## Ge2 Lu2 O5 (P3̄m1)
r²SCAN+rVV10+SOC results
calculated minimum direct energy gap: 1.054 eV

## ordered SnS₁.₂₅Se₀.₇₅ (Pm), ordered, space group Pm, 33% unlike pairs
r²SCAN+D3(BJ) results
calculated minimum direct energy gap: 0.941 eV
lab value: SnS1.25Se0.75 (alloy, P-3m1): optical gap = 1.71 eV (300 K, piezoreflectance)